DFT results

crystal, symmetry, system, theory, result, measured
ZnSnN2, P-6m2, -, PBE+D3(BJ), volume 14.9 Å³ per atom, -
ZnSnO₂, P4mm, -, r²SCAN+D3(BJ), hole mass (harmonic mean over directions) 0.997 m_e, -
3R-MoSe₂, R3m, "(0001) biaxial strain, ε = +1%", PBE+D3(BJ), strain normal to the (0001) plane -0.615 %, -
Sr₂AuGaO₄, P4/mmm, -, PBE, formation energy -1.70 eV per atom, -
In₃GaN₄, Pm, -, r2SCAN, mean distance from the Ga site to its 4 nearest neighbours 1.998 Å, -
natrite (Na₂CO₃), -, "under uniaxial strain of +3% in the [001] direction, other dimensions fixed", PBE+D3, computed smallest direct gap 3.997 eV, -
BaSrHf₂O₆, Amm2, -, MACE-MPA-0 (machine-learned potential), volume 14.5 Å³ per atom, -
CdF₂, P4₂/mnm, -, HSE06@PBE, computed smallest direct gap 4.816 eV, CdF2 (Fm-3m): smallest direct gap = 8.7 eV